{"compound": "InSnGeTe", "space_group": "P-3m1", "method": "r²SCAN+rVV10", "magnetic moment per atom [μB per atom]": 0.0}
{"compound": "K2PdAs2", "space_group": "Cmcm", "system": "(010) surface", "method": "r2SCAN", "ionization potential (semilocal DFT) [eV]": 1.96, "semi-local DFT electron affinity (EA) [eV]": 1.00}
{"compound": "CaNaSb", "space_group": "F-43m", "system": "start: r²SCAN", "method": "GW (G0W0 from r²SCAN)", "calculated bandgap energy [eV]": 2.7}
{"compound": "chalcopyrite magnesium silicon phosphide", "method": "r2SCAN", "r2SCAN-calculated ε_inf": 7.72, "expt.": "electronic permittivity 7.423 (single crystal, in the basal plane, ellipsometry)"}